- Lu2O (P-3m1): DFT (PBEsol) (remark: without LO-TO splitting) highest phonon wavenumber at q = 0 (without LO–TO splitting) 320 cm-1
- antiperovskite Co4N: DFT (r2SCAN) a 3.708 angstrom, calculated density 8.131 g/cc, mean NN distance 2.008 angstrom [measured: a = 3.738 Å]
- C14H18Br2At2N2 (P-1): DFT (r2SCAN) ΔH_f -0.18 eV/atom
- double perovskite Ba2MgMoO6: DFT (r2SCAN) photon energy at which the absorption coefficient reaches 10 μm⁻¹ 3.123 eV, reflectance R at λ = 589 nm 18.36 %, refractive index at a wavelength of 589 nm 2.499, k (589 nm) 0.000, refractive index at a wavelength of 193 nm 2.011, k (193 nm) 0.054